Relaxed structures from a DFT study of interstitial Pd in CdS (F-43m)

They can include metastable forms and reference structures, such as a clean host or a free molecule. Learned potentials proposed many of the starting structures, and made any amorphous part.

A periodic cell (Cd27PdS27), relaxed in r2SCAN with forces of up to 0.13 eV/Å left:
55
Lattice="-8.8163 0 8.8163 0 8.8163 8.8163 -8.8163 8.8163 0" pbc="T T T"
Cd -0.054 0.056 0.031
Cd -2.932 2.934 0.005
Cd -2.911 0.053 2.884
Cd -0.043 2.912 2.892
Cd -5.881 2.968 2.92
Cd -2.963 5.88 2.921
Cd -5.877 8.817 2.938
S -4.41 4.402 4.411
S -7.354 7.344 4.405
S -10.29 10.28 4.41
Cd -5.877 0.105 5.87
Cd -2.942 2.938 5.875
Cd -8.828 2.963 5.871
Cd -5.885 5.882 5.872
Cd -0.111 5.882 5.888
Cd -8.821 8.818 5.876
Cd -2.966 8.828 5.871
S -7.347 4.401 7.347
S -10.294 7.345 7.339
S -4.412 7.335 7.346
S -7.357 10.287 7.335
S -13.207 10.286 7.366
S -10.299 13.195 7.368
Cd -5.878 2.94 8.813
Cd -8.829 5.882 8.792
Cd -2.946 5.875 8.813
Cd -11.739 8.812 8.831
Cd -5.884 8.831 8.786
Cd -8.813 11.737 8.832
S -7.359 7.354 10.244
S -10.294 4.412 10.275
S -13.235 7.346 10.277
S -16.158 10.279 10.284
S -10.27 10.26 10.307
S -4.428 10.289 10.271
S -13.21 13.198 10.278
S -7.357 13.228 10.275
S -10.293 16.147 10.28
Cd -5.871 5.888 11.654
Cd -8.791 8.786 11.782
Cd -11.742 11.742 11.761
Cd -8.82 14.696 11.754
S -10.33 7.351 13.211
S -13.236 10.287 13.22
S -7.361 10.32 13.206
S -16.202 13.151 13.184
S -10.295 13.226 13.22
S -13.148 16.196 13.189
Pd -15.086 15.066 14.329
Cd -14.704 11.774 14.686
Cd -11.769 14.699 14.691
S -10.301 10.29 16.143
S -13.208 13.198 16.18
S -16.201 16.203 16.246
Cd -14.7 14.7 17.614

A periodic cell (Cd27PdS27, charge +2, net moment 2 μB), relaxed in HSE06:
55
Lattice="-8.8163 0 8.8163 0 8.8163 8.8163 -8.8163 8.8163 0" pbc="T T T"
Cd -2.911 2.914 0.03
Cd -0.074 0.073 0.079
Cd -5.814 5.819 0.098
Cd -2.866 0.074 2.872
Cd -0.056 2.889 2.888
Cd -5.861 2.967 2.934
Cd -2.969 5.856 2.935
Cd -8.78 5.867 2.98
Cd -5.865 8.788 2.979
S -4.4 4.389 4.424
S -7.328 7.325 4.433
S -10.264 10.265 4.437
Cd -5.878 0.291 5.885
Cd -2.944 2.94 5.871
Cd -8.824 2.967 5.896
Cd -11.662 5.82 5.947
Cd -5.865 5.866 5.894
Cd -0.288 5.874 5.893
Cd -8.78 8.788 5.896
Cd -2.963 8.816 5.899
Cd -5.802 11.66 5.959
S -7.336 4.389 7.358
S -10.272 7.347 7.36
S -4.397 7.324 7.362
S -13.176 10.292 7.4
S -7.345 10.267 7.363
S -10.3 13.164 7.398
Cd -5.889 2.94 8.816
Cd -8.823 5.856 8.789
Cd -2.944 5.876 8.816
Cd -5.857 8.818 8.795
Cd -11.719 8.791 8.857
Cd -8.784 11.723 8.855
S -7.38 7.367 10.239
S -10.273 4.403 10.301
S -13.216 7.347 10.303
S -16.14 10.265 10.311
S -10.276 10.273 10.3
S -4.412 10.268 10.299
S -13.179 13.165 10.276
S -7.349 13.213 10.3
S -10.272 16.127 10.306
Cd -5.867 5.875 11.472
Cd -8.818 8.813 11.754
Cd -11.721 11.723 11.791
S -10.333 7.366 13.193
S -13.214 10.267 13.231
S -7.383 10.326 13.191
S -10.277 13.215 13.227
S -16.093 13.229 13.299
S -13.24 16.097 13.283
Pd -15.114 15.115 14.277
S -10.275 10.267 16.161
S -13.194 13.2 16.198
S -16.11 16.097 16.151

A periodic cell (Cd27PdS27, charge +1, net moment 1 μB), relaxed in HSE06 with forces of up to 0.11 eV/Å left:
55
Lattice="-8.8163 0 8.8163 0 8.8163 8.8163 -8.8163 8.8163 0" pbc="T T T"
Cd -0.032 0.057 0.047
Cd -2.921 2.922 0.02
Cd -5.844 5.851 0.054
Cd -2.895 0.059 2.909
Cd -0.034 2.893 2.906
Cd -5.87 2.962 2.931
Cd -2.952 5.856 2.941
Cd -8.797 5.877 2.964
Cd -5.862 8.79 2.965
S -4.401 4.386 4.422
S -7.332 7.327 4.429
S -10.268 10.265 4.435
Cd -5.876 0.209 5.881
Cd -8.828 2.962 5.889
Cd -11.707 5.851 5.918
Cd -5.867 5.865 5.892
Cd -0.204 5.902 5.941
Cd -8.796 8.791 5.897
Cd -2.957 8.818 5.895
Cd -5.84 11.69 5.919
Cd -11.754 11.751 5.877
S -7.337 4.388 7.358
S -10.273 7.336 7.365
S -4.399 7.325 7.362
S -13.183 10.292 7.393
S -7.348 10.266 7.362
S -10.299 13.174 7.395
Cd -8.819 5.856 8.806
Cd -11.73 8.795 8.846
Cd -5.864 8.82 8.8
Cd -14.698 11.752 8.821
Cd -11.749 14.699 8.827
Cd -8.796 11.727 8.851
S -10.278 4.392 10.297
S -13.21 7.334 10.304
S -7.361 7.355 10.251
S -16.139 10.264 10.308
S -10.271 10.26 10.305
S -4.411 10.273 10.296
S -13.181 13.177 10.277
S -7.351 13.219 10.295
S -10.273 16.151 10.303
Cd -5.816 5.91 11.555
Cd -8.806 8.796 11.768
Cd -11.725 11.728 11.78
S -10.321 7.354 13.214
S -13.213 10.266 13.229
S -7.375 10.32 13.201
S -16.149 13.16 13.24
S -10.282 13.22 13.227
S -13.204 16.158 13.275
Pd -15.121 15.022 14.275
S -10.279 10.272 16.163
S -13.205 13.197 16.189
S -16.119 16.159 16.19

A periodic cell (Cd27PdS27), relaxed in HSE06:
55
Lattice="-8.8163 0 8.8163 0 8.8163 8.8163 -8.8163 8.8163 0" pbc="T T T"
Cd -0.012 0.017 0.014
Cd -2.893 2.9 0.027
Cd -2.883 0.032 2.886
Cd -5.872 2.936 2.94
Cd -0.027 2.894 2.89
Cd -8.787 5.874 2.928
Cd -5.874 8.793 2.93
S -4.404 4.4 4.409
S -7.344 7.338 4.415
S -10.277 10.272 4.417
Cd -8.794 2.93 5.878
Cd -2.938 2.937 5.875
Cd -11.645 5.886 5.869
Cd -5.872 5.876 5.878
Cd -8.814 8.813 5.882
Cd -2.925 8.795 5.879
Cd -5.883 11.639 5.88
S -13.22 10.275 7.343
S -10.278 13.211 7.338
S -7.345 4.404 7.35
S -4.408 7.339 7.35
S -10.277 7.361 7.373
S -7.369 10.268 7.375
Cd -5.876 2.93 8.796
Cd -8.816 5.878 8.818
Cd -2.923 5.876 8.79
Cd -11.766 8.837 8.837
Cd -5.876 8.815 8.818
Cd -8.836 11.767 8.839
S -13.206 13.204 10.245
S -10.282 4.405 10.286
S -13.22 7.331 10.284
S -7.368 7.362 10.28
S -16.143 10.268 10.282
S -10.306 10.298 10.309
S -4.409 10.274 10.283
S -7.334 13.211 10.283
S -10.272 16.134 10.278
Cd -5.866 5.885 11.644
Cd -11.753 5.88 11.756
Cd -8.835 8.836 11.765
Cd -11.788 11.787 11.789
S -10.279 7.332 13.225
S -13.21 10.235 13.216
S -7.34 10.275 13.224
S -16.235 13.184 13.184
S -10.243 13.204 13.212
S -13.187 16.239 13.191
Pd -14.313 14.291 14.308
Cd -17.617 14.691 14.69
Cd -14.694 17.625 14.695
S -10.277 10.271 16.15
S -13.185 13.186 16.236
S -16.189 16.183 16.193
Cd -14.689 14.692 17.62

A periodic cell (Cd27PdS27, charge +4), relaxed in HSE06:
55
Lattice="-8.8163 0 8.8163 0 8.8163 8.8163 -8.8163 8.8163 0" pbc="T T T"
Cd -0.005 0.03 0.031
Cd -2.859 2.859 0.086
Cd -5.963 5.97 0.143
Cd -2.819 0.101 2.784
Cd -0.109 2.814 2.808
Cd -8.779 5.883 2.944
Cd -5.891 2.968 2.971
Cd -2.96 5.897 2.974
Cd -5.869 8.806 2.954
S -4.417 4.407 4.414
S -7.34 7.344 4.416
S -10.293 10.272 4.424
Cd -11.459 5.943 5.799
Cd -5.942 11.445 5.82
Cd -5.943 0.052 5.913
Cd -8.775 2.926 5.892
Cd -2.97 2.969 5.881
Cd -5.877 5.894 5.883
Cd -0.062 5.961 5.933
Cd -8.813 8.797 5.869
Cd -2.902 8.801 5.899
S -7.33 4.398 7.346
S -4.4 7.34 7.345
S -13.207 10.25 7.313
S -10.27 13.202 7.315
S -10.279 7.373 7.385
S -7.405 10.253 7.379
Cd -5.861 2.913 8.761
Cd -8.815 5.856 8.784
Cd -2.902 5.885 8.764
Cd -5.863 8.817 8.778
Cd -11.778 8.855 8.842
Cd -8.852 11.785 8.84
S -7.407 7.391 10.216
S -13.149 13.155 10.197
S -10.286 4.428 10.304
S -13.205 7.354 10.314
S -16.119 10.291 10.299
S -10.289 10.276 10.29
S -4.45 10.275 10.297
S -7.361 13.194 10.305
S -10.273 16.129 10.288
Cd -5.882 5.852 11.36
Cd -8.835 8.848 11.766
Cd -11.736 11.756 11.758
S -10.282 7.345 13.217
S -13.166 10.231 13.208
S -7.352 10.272 13.217
S -10.225 13.173 13.201
S -16.009 13.394 13.258
S -13.416 15.976 13.254
Pd -14.211 14.177 14.466
S -10.28 10.289 16.176
S -16.186 16.188 16.207
S -13.262 13.254 16.284

A periodic cell (Cd27PdS27, charge +4, net moment 2 μB), relaxed in HSE06:
55
Lattice="-8.8163 0 8.8163 0 8.8163 8.8163 -8.8163 8.8163 0" pbc="T T T"
Cd -8.823 8.837 0.035
Cd -2.847 2.849 0.072
Cd -5.979 5.984 0.163
Cd -2.765 0.161 2.74
Cd -0.137 2.784 2.77
Cd -8.769 5.878 2.942
Cd -5.868 8.791 2.949
Cd -5.894 2.966 2.977
Cd -2.96 5.898 2.98
S -4.418 4.408 4.415
S -7.343 7.345 4.419
S -10.282 10.279 4.436
Cd -11.395 5.924 5.801
Cd -5.925 11.388 5.827
Cd -5.963 0.086 5.947
Cd -8.773 2.921 5.891
Cd -2.971 2.972 5.882
Cd -5.874 5.901 5.88
Cd -8.8 8.792 5.881
Cd -2.907 8.799 5.897
Cd -0.102 5.977 5.967
S -7.335 4.4 7.34
S -4.399 7.343 7.343
S -13.206 10.265 7.324
S -10.283 13.203 7.329
S -10.268 7.37 7.399
S -7.39 10.248 7.4
Cd -5.871 2.913 8.758
Cd -8.8 5.854 8.793
Cd -2.913 5.883 8.766
Cd -5.863 8.792 8.796
Cd -11.784 8.856 8.847
Cd -8.854 11.791 8.844
S -13.161 13.153 10.199
S -10.3 4.429 10.292
S -13.198 7.347 10.312
S -7.398 7.372 10.255
S -16.124 10.284 10.3
S -10.286 10.275 10.278
S -4.446 10.294 10.278
S -7.351 13.192 10.3
S -10.276 16.125 10.293
Cd -5.859 5.846 11.373
Cd -11.74 11.753 11.738
Cd -8.847 8.853 11.764
S -10.283 7.345 13.214
S -13.161 10.228 13.192
S -7.349 10.268 13.209
S -10.219 13.159 13.183
S -16.052 13.362 13.308
S -13.383 15.993 13.31
Pd -14.258 14.212 14.391
S -10.275 10.284 16.166
S -13.287 13.312 16.195
S -16.186 16.188 16.209

A periodic cell (Cd27PdS27, charge +3, net moment 1 μB), relaxed in HSE06:
55
Lattice="-8.8163 0 8.8163 0 8.8163 8.8163 -8.8163 8.8163 0" pbc="T T T"
Cd -2.907 2.911 0.034
Cd -0.075 0.079 0.086
Cd -5.814 5.823 0.093
Cd -2.859 0.079 2.87
Cd -0.055 2.886 2.889
Cd -5.861 2.968 2.931
Cd -2.967 5.856 2.938
Cd -8.784 5.871 2.976
Cd -5.866 8.791 2.976
S -4.401 4.386 4.422
S -7.328 7.321 4.434
S -10.263 10.266 4.44
Cd -5.88 0.298 5.88
Cd -2.943 2.94 5.875
Cd -8.827 2.966 5.896
Cd -11.667 5.822 5.948
Cd -5.863 5.864 5.896
Cd -0.292 5.877 5.896
Cd -8.784 8.792 5.894
Cd -2.962 8.814 5.901
Cd -5.799 11.659 5.962
S -7.337 4.388 7.357
S -10.272 7.342 7.361
S -4.398 7.321 7.361
S -13.177 10.291 7.399
S -7.346 10.261 7.363
S -10.3 13.165 7.398
Cd -5.886 2.94 8.817
Cd -8.822 5.856 8.792
Cd -2.941 5.876 8.818
Cd -5.855 8.817 8.796
Cd -11.722 8.796 8.853
Cd -8.786 11.729 8.851
S -7.381 7.367 10.237
S -10.272 4.403 10.303
S -13.215 7.342 10.303
S -16.137 10.266 10.313
S -10.277 10.27 10.299
S -4.413 10.267 10.3
S -13.179 13.166 10.275
S -7.349 13.213 10.297
S -10.271 16.126 10.306
Cd -5.863 5.879 11.468
Cd -8.817 8.813 11.755
Cd -11.725 11.729 11.79
S -10.334 7.367 13.192
S -13.214 10.262 13.232
S -7.387 10.33 13.187
S -10.279 13.214 13.227
S -16.085 13.23 13.307
S -13.248 16.097 13.292
Pd -15.117 15.11 14.274
S -16.101 16.097 16.142
S -10.275 10.266 16.16
S -13.191 13.191 16.202

A periodic cell (Cd27PdS27, charge +3, net moment 1 μB), relaxed in DD-RSH-CAM with forces of up to 0.11 eV/Å left:
55
Lattice="-8.8163 0 8.8163 0 8.8163 8.8163 -8.8163 8.8163 0" pbc="T T T"
Cd -2.909 2.911 0.032
Cd -0.07 0.071 0.082
Cd -5.819 5.826 0.09
Cd -2.863 0.071 2.875
Cd -0.049 2.889 2.895
Cd -5.862 2.965 2.93
Cd -2.965 5.856 2.938
Cd -8.788 5.873 2.972
Cd -5.869 8.796 2.973
S -4.4 4.386 4.422
S -7.328 7.319 4.434
S -10.264 10.267 4.436
Cd -5.875 0.301 5.886
Cd -2.939 2.938 5.877
Cd -8.827 2.963 5.895
Cd -11.669 5.824 5.943
Cd -5.861 5.863 5.897
Cd -0.295 5.87 5.902
Cd -8.788 8.797 5.891
Cd -2.959 8.815 5.901
Cd -5.804 11.664 5.958
S -7.337 4.387 7.358
S -10.271 7.341 7.36
S -4.398 7.322 7.362
S -13.172 10.298 7.404
S -7.346 10.259 7.362
S -10.306 13.16 7.403
Cd -5.884 2.938 8.82
Cd -8.821 5.856 8.794
Cd -5.855 8.817 8.799
Cd -8.788 11.73 8.85
Cd -11.754 14.692 8.822
Cd -11.724 8.798 8.851
S -7.381 7.367 10.239
S -10.272 4.401 10.303
S -13.216 7.341 10.304
S -16.141 10.267 10.312
S -10.277 10.269 10.299
S -4.412 10.268 10.3
S -13.173 13.161 10.27
S -7.35 13.213 10.298
S -10.272 16.13 10.306
Cd -5.858 5.872 11.464
Cd -8.818 8.814 11.755
Cd -11.726 11.731 11.788
S -10.333 7.367 13.193
S -13.215 10.26 13.232
S -7.386 10.33 13.187
S -10.278 13.214 13.227
S -16.09 13.24 13.302
S -13.255 16.1 13.286
Pd -15.104 15.099 14.287
S -16.107 16.1 16.135
S -10.275 10.267 16.161
S -13.193 13.194 16.2

A periodic cell (Cd27PdS27, charge +2, net moment 2 μB), relaxed in DD-RSH-CAM with forces of up to 0.12 eV/Å left:
55
Lattice="-8.8163 0 8.8163 0 8.8163 8.8163 -8.8163 8.8163 0" pbc="T T T"
Cd -2.913 2.916 0.028
Cd -0.07 0.069 0.076
Cd -5.814 5.819 0.103
Cd -2.868 0.07 2.876
Cd -0.053 2.89 2.89
Cd -5.861 2.967 2.933
Cd -2.969 5.855 2.935
Cd -8.781 5.869 2.979
Cd -5.866 8.788 2.978
S -4.4 4.389 4.423
S -7.328 7.326 4.433
S -10.264 10.265 4.435
Cd -5.873 0.303 5.89
Cd -2.942 2.938 5.87
Cd -8.825 2.966 5.896
Cd -11.657 5.82 5.947
Cd -5.865 5.865 5.894
Cd -0.298 5.869 5.898
Cd -8.781 8.789 5.895
Cd -2.963 8.817 5.899
Cd -5.803 11.656 5.958
S -7.336 4.39 7.358
S -10.271 7.349 7.36
S -4.397 7.324 7.362
S -13.169 10.298 7.407
S -7.347 10.267 7.363
S -10.305 13.158 7.404
Cd -5.89 2.938 8.817
Cd -8.824 5.856 8.789
Cd -2.943 5.876 8.816
Cd -5.857 8.819 8.795
Cd -11.718 8.791 8.858
Cd -8.784 11.721 8.856
S -7.38 7.368 10.24
S -10.273 4.403 10.301
S -13.216 7.349 10.304
S -16.142 10.265 10.311
S -10.277 10.275 10.299
S -4.411 10.268 10.299
S -13.173 13.159 10.271
S -7.351 13.214 10.301
S -10.272 16.129 10.306
Cd -5.862 5.87 11.461
Cd -8.822 8.815 11.751
Cd -11.72 11.722 11.791
S -10.332 7.367 13.193
S -13.215 10.267 13.23
S -7.384 10.325 13.19
S -10.276 13.215 13.226
S -16.094 13.241 13.299
S -13.252 16.097 13.284
Pd -15.102 15.102 14.289
S -16.109 16.096 16.139
S -10.275 10.267 16.162
S -13.199 13.205 16.194

A periodic cell (Cd27PdS27, charge +1, net moment 1 μB), relaxed in DD-RSH-CAM:
55
Lattice="-8.8163 0 8.8163 0 8.8163 8.8163 -8.8163 8.8163 0" pbc="T T T"
Cd -0.041 0.057 0.033
Cd -5.856 5.872 0.072
Cd -2.911 0.056 2.9
Cd -0.06 2.877 2.882
Cd -5.871 2.959 2.94
Cd -2.945 5.857 2.946
Cd -8.805 5.884 2.955
Cd -5.874 8.796 2.955
S -4.399 4.393 4.425
S -7.337 7.332 4.423
S -10.285 10.264 4.429
Cd -5.855 0.197 5.905
Cd -8.821 2.961 5.89
Cd -11.69 5.872 5.904
Cd -5.871 5.87 5.888
Cd -0.178 5.894 5.924
Cd -8.805 8.797 5.885
Cd -2.953 8.813 5.893
Cd -5.865 11.665 5.894
Cd -11.746 11.76 5.88
S -7.334 4.394 7.36
S -10.268 7.342 7.368
S -4.4 7.326 7.36
S -13.169 10.307 7.407
S -7.355 10.258 7.363
S -10.287 13.182 7.398
Cd -8.815 5.857 8.813
Cd -5.868 8.813 8.806
Cd -14.696 11.76 8.83
Cd -2.95 11.757 8.811
Cd -11.749 14.699 8.825
Cd -11.725 8.799 8.851
Cd -8.791 11.727 8.853
S -10.295 4.395 10.28
S -13.206 7.341 10.308
S -7.36 7.351 10.265
S -16.145 10.264 10.292
S -10.26 10.261 10.315
S -4.42 10.284 10.285
S -13.177 13.182 10.287
S -7.35 13.223 10.3
S -10.28 16.16 10.296
Cd -5.834 5.895 11.578
Cd -8.795 8.804 11.78
Cd -11.723 11.727 11.784
S -10.309 7.352 13.216
S -13.212 10.258 13.222
S -7.359 10.316 13.219
S -16.18 13.138 13.208
S -10.277 13.224 13.226
S -13.217 16.181 13.269
Pd -15.002 14.879 14.389
S -10.291 10.285 16.157
S -13.236 13.219 16.157
S -16.122 16.182 16.179

A periodic cell (Cd27PdS27), relaxed in DD-RSH-CAM:
55
Lattice="-8.8163 0 8.8163 0 8.8163 8.8163 -8.8163 8.8163 0" pbc="T T T"
Cd -2.899 2.904 0.023
Cd -2.892 0.025 2.896
Cd -5.872 2.937 2.939
Cd -0.023 2.9 2.898
Cd -8.792 5.874 2.929
Cd -2.937 5.878 2.94
Cd -5.875 8.796 2.93
S -4.403 4.397 4.409
S -7.345 7.338 4.415
S -10.279 10.274 4.41
Cd -8.798 2.931 5.877
Cd -11.658 5.89 5.874
Cd -5.872 5.874 5.876
Cd -8.816 8.814 5.878
Cd -2.926 8.799 5.878
Cd -5.887 11.652 5.884
Cd -11.752 11.753 5.875
S -4.408 7.339 7.35
S -13.219 10.277 7.343
S -10.278 13.212 7.34
S -7.346 4.404 7.35
S -10.272 7.36 7.37
S -7.366 10.263 7.371
Cd -8.815 0.002 8.818
Cd -5.875 2.93 8.8
Cd -8.816 5.875 8.819
Cd -2.924 5.875 8.796
Cd -11.763 8.832 8.832
Cd -5.873 8.816 8.819
Cd -8.831 11.763 8.833
S -10.282 4.399 10.287
S -13.219 7.333 10.285
S -7.366 7.361 10.275
S -16.151 10.268 10.28
S -10.3 10.293 10.303
S -4.404 10.275 10.285
S -13.211 13.21 10.255
S -7.336 13.212 10.284
S -10.271 16.142 10.278
Cd -5.872 5.889 11.656
Cd -8.83 8.832 11.764
Cd -11.78 11.779 11.783
S -10.28 7.334 13.225
S -13.215 10.245 13.22
S -7.339 10.277 13.223
S -16.227 13.187 13.186
S -10.252 13.211 13.217
S -13.19 16.229 13.193
Pd -14.325 14.302 14.321
Cd -17.619 14.687 14.686
Cd -14.688 17.628 14.69
S -10.274 10.27 16.157
S -13.186 13.189 16.228
S -16.172 16.169 16.176
Cd -14.686 14.688 17.622

A periodic cell (Cd27PdS27, charge +4), relaxed in DD-RSH-CAM:
55
Lattice="-8.8163 0 8.8163 0 8.8163 8.8163 -8.8163 8.8163 0" pbc="T T T"
Cd -8.818 8.835 0.038
Cd -2.85 2.878 0.105
Cd -5.933 5.931 0.137
Cd -2.802 0.09 2.809
Cd -0.039 2.864 2.857
Cd -8.769 5.873 2.942
Cd -5.863 8.806 2.945
Cd -5.891 2.949 2.976
Cd -2.951 5.895 2.978
S -4.419 4.402 4.415
S -7.337 7.346 4.413
S -10.271 10.285 4.426
Cd -11.5 5.946 5.777
Cd -5.929 11.477 5.821
Cd -8.794 2.93 5.889
Cd -2.966 2.957 5.879
Cd -5.874 5.9 5.883
Cd -0.058 5.942 5.918
Cd -8.805 8.803 5.876
S -7.336 4.397 7.336
S -4.396 7.347 7.341
S -13.216 10.241 7.306
S -10.275 13.198 7.317
S -10.29 7.369 7.364
S -7.392 10.264 7.376
Cd -5.863 2.909 8.754
Cd -8.83 5.858 8.77
Cd -2.907 5.881 8.76
Cd -11.778 8.849 8.837
Cd -5.859 8.831 8.78
Cd -8.858 11.777 8.84
S -7.423 7.403 10.184
S -13.17 13.166 10.188
S -10.26 4.431 10.326
S -13.199 7.343 10.312
S -16.119 10.29 10.299
S -10.302 10.278 10.288
S -4.432 10.264 10.311
S -7.354 13.178 10.304
S -10.271 16.117 10.291
Cd -5.9 5.878 11.363
Cd -11.754 11.774 11.749
Cd -8.84 8.841 11.753
S -10.284 7.349 13.224
S -13.17 10.237 13.202
S -7.364 10.264 13.217
S -10.232 13.176 13.191
S -16.031 13.394 13.237
S -13.443 15.96 13.25
Pd -14.269 14.206 14.518
Cd -11.719 8.822 14.716
Cd -5.954 8.85 14.726
S -10.272 10.286 16.188
S -16.181 16.162 16.218
S -13.208 13.245 16.284

A periodic cell (Cd27PdS27, charge +4), relaxed in DD-RSH-CAM with forces of up to 0.17 eV/Å left:
55
Lattice="-8.8163 0 8.8163 0 8.8163 8.8163 -8.8163 8.8163 0" pbc="T T T"
Cd -8.81 8.831 0.033
Cd -2.873 2.886 0.061
Cd -5.932 5.93 0.121
Cd -2.81 0.098 2.819
Cd -0.052 2.863 2.863
Cd -8.77 5.877 2.937
Cd -5.862 8.803 2.94
Cd -5.887 2.948 2.973
Cd -2.948 5.895 2.974
S -4.413 4.399 4.415
S -7.335 7.343 4.412
S -10.274 10.28 4.434
Cd -11.47 5.916 5.808
Cd -5.917 11.465 5.838
Cd -5.934 0.053 5.912
Cd -8.786 2.921 5.883
Cd -2.961 2.953 5.882
Cd -5.87 5.899 5.879
Cd -0.085 5.933 5.938
Cd -8.8 8.801 5.883
S -7.336 4.398 7.334
S -4.397 7.346 7.34
S -13.218 10.257 7.325
S -10.294 13.197 7.341
S -10.269 7.367 7.381
S -7.386 10.25 7.393
Cd -5.872 2.917 8.767
Cd -8.815 5.859 8.791
Cd -2.919 5.889 8.781
Cd -11.782 8.84 8.829
Cd -5.859 8.814 8.802
Cd -8.844 11.782 8.834
S -7.401 7.38 10.234
S -13.187 13.177 10.211
S -10.284 4.419 10.303
S -13.203 7.337 10.307
S -16.128 10.285 10.298
S -10.298 10.273 10.272
S -4.426 10.282 10.293
S -7.348 13.184 10.302
S -10.269 16.127 10.289
Cd -5.887 5.87 11.447
Cd -8.849 8.847 11.749
Cd -11.751 11.766 11.728
S -10.282 7.345 13.221
S -13.166 10.236 13.197
S -7.356 10.26 13.211
S -10.227 13.166 13.182
S -16.113 13.295 13.27
S -13.319 16.061 13.26
Pd -14.324 14.288 14.416
Cd -11.718 8.816 14.715
S -10.27 10.285 16.178
S -13.262 13.266 16.18
S -16.177 16.161 16.198

A periodic cell (Cd27PdS27, charge +1, net moment 1 μB), relaxed in HSE06 with forces of up to 0.11 eV/Å left:
55
Lattice="-8.8163 0 8.8163 0 8.8163 8.8163 -8.8163 8.8163 0" pbc="T T T"
Cd -0.042 0.06 0.035
Cd -5.851 5.866 0.067
Cd -2.909 0.059 2.899
Cd -0.057 2.878 2.884
Cd -5.87 2.963 2.942
Cd -2.947 5.86 2.944
Cd -8.803 5.881 2.957
Cd -5.87 8.796 2.956
S -4.398 4.395 4.425
S -7.336 7.331 4.423
S -10.285 10.264 4.433
Cd -5.863 0.191 5.896
Cd -8.82 2.963 5.89
Cd -11.696 5.866 5.908
Cd -5.87 5.871 5.889
Cd -0.162 5.901 5.915
Cd -8.804 8.796 5.888
Cd -2.954 8.811 5.889
Cd -5.861 11.67 5.897
Cd -11.749 11.763 5.885
S -7.335 4.394 7.361
S -10.273 7.34 7.368
S -4.399 7.327 7.36
S -13.177 10.298 7.399
S -7.353 10.263 7.363
S -10.279 13.191 7.385
Cd -8.816 5.86 8.811
Cd -5.871 8.811 8.804
Cd -8.795 11.733 8.849
Cd -2.942 11.75 8.819
Cd -14.692 11.763 8.826
Cd -11.753 14.691 8.822
Cd -11.725 8.804 8.851
S -10.292 4.396 10.284
S -13.207 7.34 10.304
S -7.361 7.351 10.267
S -16.141 10.264 10.291
S -10.261 10.265 10.315
S -4.424 10.279 10.286
S -13.189 13.191 10.295
S -7.348 13.222 10.298
S -10.281 16.152 10.293
Cd -5.843 5.902 11.595
Cd -8.797 8.805 11.779
Cd -11.726 11.732 11.781
S -10.308 7.35 13.215
S -13.212 10.262 13.223
S -7.36 10.315 13.216
S -16.173 13.142 13.216
S -10.279 13.222 13.229
S -13.218 16.171 13.277
Pd -15.014 14.885 14.379
S -10.289 10.28 16.153
S -13.228 13.21 16.166
S -16.115 16.172 16.178

A periodic cell (Cd27PdS27), relaxed in HSE06:
55
Lattice="-8.8163 0 8.8163 0 8.8163 8.8163 -8.8163 8.8163 0" pbc="T T T"
Cd -0.048 0.049 0.024
Cd -2.939 2.94 -0.001
Cd -2.915 0.049 2.889
Cd -0.041 2.916 2.895
Cd -5.883 2.963 2.923
Cd -2.961 5.879 2.925
Cd -5.88 8.817 2.937
S -4.412 4.402 4.409
S -7.354 7.343 4.404
S -10.291 10.282 4.407
Cd -5.872 0.103 5.873
Cd -2.942 2.94 5.873
Cd -8.828 2.96 5.874
Cd -5.884 5.881 5.872
Cd -0.108 5.877 5.887
Cd -8.821 8.818 5.873
Cd -2.964 8.827 5.874
S -7.347 4.402 7.347
S -10.291 7.345 7.34
S -4.413 7.337 7.346
S -7.357 10.285 7.337
S -13.208 10.291 7.365
S -10.302 13.198 7.366
Cd -5.881 2.94 8.814
Cd -8.828 5.881 8.796
Cd -2.944 5.879 8.814
Cd -11.743 8.812 8.829
Cd -5.884 8.829 8.79
Cd -8.813 11.741 8.83
S -7.358 7.353 10.249
S -10.297 4.41 10.275
S -13.234 7.345 10.281
S -16.165 10.28 10.283
S -10.274 10.264 10.302
S -4.424 10.29 10.271
S -13.209 13.199 10.274
S -7.357 13.227 10.279
S -10.293 16.155 10.28
Cd -5.868 5.884 11.654
Cd -8.794 8.79 11.78
Cd -11.743 11.743 11.761
Cd -8.821 14.698 11.752
S -10.326 7.351 13.215
S -13.234 10.284 13.219
S -7.36 10.315 13.211
S -16.197 13.154 13.187
S -10.291 13.225 13.219
S -13.153 16.193 13.191
Pd -15.083 15.064 14.326
Cd -14.703 11.769 14.685
Cd -11.764 14.7 14.688
S -10.302 10.29 16.15
S -13.215 13.207 16.174
S -16.197 16.198 16.237
Cd -14.703 14.703 17.619

A periodic cell (Cd27PdS27, charge +1, net moment 1 μB), relaxed in DD-RSH-CAM:
55
Lattice="-8.8163 0 8.8163 0 8.8163 8.8163 -8.8163 8.8163 0" pbc="T T T"
Cd -0.037 0.055 0.04
Cd -2.937 2.931 0.007
Cd -5.851 5.865 0.065
Cd -2.903 0.055 2.905
Cd -0.052 2.878 2.889
Cd -5.87 2.96 2.936
Cd -2.947 5.856 2.943
Cd -8.803 5.881 2.958
Cd -5.869 8.794 2.96
S -4.4 4.391 4.423
S -7.334 7.329 4.425
S -10.278 10.264 4.433
Cd -5.86 0.206 5.899
Cd -8.825 2.96 5.889
Cd -11.697 5.865 5.909
Cd -5.869 5.868 5.89
Cd -0.195 5.896 5.936
Cd -8.801 8.795 5.89
Cd -2.953 8.816 5.893
Cd -5.856 11.675 5.903
Cd -11.749 11.756 5.878
S -7.336 4.392 7.359
S -10.27 7.34 7.367
S -4.398 7.327 7.361
S -13.172 10.303 7.404
S -7.352 10.263 7.363
S -10.294 13.176 7.399
Cd -8.816 5.856 8.811
Cd -11.727 8.796 8.85
Cd -5.866 8.816 8.804
Cd -14.698 11.757 8.827
Cd -11.749 14.699 8.827
Cd -8.793 11.726 8.853
S -10.288 4.394 10.287
S -13.208 7.339 10.307
S -7.36 7.352 10.261
S -16.141 10.263 10.298
S -10.263 10.259 10.313
S -4.416 10.279 10.29
S -13.176 13.177 10.282
S -7.35 13.222 10.297
S -10.277 16.156 10.298
Cd -5.821 5.899 11.563
Cd -8.8 8.8 11.776
Cd -11.723 11.726 11.783
S -10.313 7.352 13.216
S -13.212 10.263 13.224
S -7.365 10.318 13.211
S -16.174 13.141 13.214
S -10.28 13.223 13.226
S -13.208 16.181 13.268
Pd -15.055 14.94 14.338
S -10.286 10.279 16.161
S -13.223 13.209 16.171
S -16.124 16.181 16.187
